Simulation summary

At the DFT (PBEsol) level, BaSrZrSnO6 (F-43m) shows a m_e* of 0.39 m_e.
At the r2SCAN meta-GGA level, HfSiS (P4/nmm) shows an atomic volume of 17 Å^3/atom. In experiments on it, the volume is 16.52 Å³/atom (diffraction).